Calculated properties

- Cu3ZnV4O14 in P1: r2SCAN+U theoretical band-gap energy 1.9 eV
- CuCdAlS₃ in C222₁: hybrid DFT (HSE06) theoretical band-gap energy 2.4 eV
- Ga₄SiSb₂Te in I4̄2m: HSE06+D3 theoretical band-gap energy 1.1 eV
- Cu2CdGeS4 in I-42m: DD-r2SCANH with spin-orbit coupling theoretical band-gap energy 1.6 eV; vs measured: Cu2CdGeS4 (orthorhombic wurtzite-like, Pmn21): band gap = 2.05 eV (quoted from earlier experiment)
- Ta₄Nb₈O₂₈ClF₃ in Cmmm: hybrid DFT (HSE06) theoretical band-gap energy 3.3 eV
- PbSb₂Te₄ in R3̄m, start: HSE06: GW (G0W0 from HSE06) theoretical band-gap energy 0.5 eV
- BiCuTe2 in Pnma: hybrid DFT (HSE06) theoretical band-gap energy 0.7 eV
- Ca₂PN₃ in Cmce: hybrid DFT (HSE06) theoretical band-gap energy 3.9 eV
- YMoN₃ in C2/c: G0W0 with spin-orbit coupling theoretical band-gap energy 3.1 eV
- SrAg2SnS4 in I222: HSE06 with spin-orbit coupling theoretical band-gap energy 1.1 eV
- In₃Se₂S₂ in C2/m: r2SCAN+rVV10 theoretical band-gap energy 0.0 eV
- Sc₆CuAl₃ in P2₁/m: DFT (r2SCAN) theoretical band-gap energy 0.0 eV
- Sr32ZrV7N32 in P1: hybrid DFT (HSE06) theoretical band-gap energy 0.7 eV
- Sr₄SnN₄ in P1̄: hybrid DFT (HSE06) theoretical band-gap energy 1.6 eV
- KMgSb in P4/nmm: DD-r2SCANH with spin-orbit coupling theoretical band-gap energy 2.2 eV
- Ga₃Nb₁₂SbO₃₆ in Cm: r2SCANh theoretical band-gap energy 3.0 eV
- Ru₅Si₃ in Pbam: DFT (r2SCAN) theoretical band-gap energy 0.0 eV
- defect chalcopyrite CdIn₂Te₄ in I4̄: an optimally tuned hybrid with spin-orbit coupling theoretical band-gap energy 1.6 eV; vs measured: band gap = 1.15 eV (indirect)
- Y₃SnTe₂ in C2/c: hybrid DFT (HSE06) theoretical band-gap energy 0.0 eV
- CdCo16Ge7O32 in Cm: hybrid DFT (HSE06) theoretical band-gap energy 1.6 eV
- Bi₃ScO₆ in Ia3̄: hybrid DFT (HSE06) theoretical band-gap energy 3.3 eV
- α-GaN: hybrid DFT (HSE06) theoretical band-gap energy 3.2 eV; vs measured: band gap = 3.39 eV (2H, direct)
- Pb₂CdO₂I₂ in C2/m: hybrid DFT (HSE06) theoretical band-gap energy 3.0 eV
- Ti₃Ge in Cmcm, no spin: r2SCAN+rVV10 theoretical band-gap energy 0.0 eV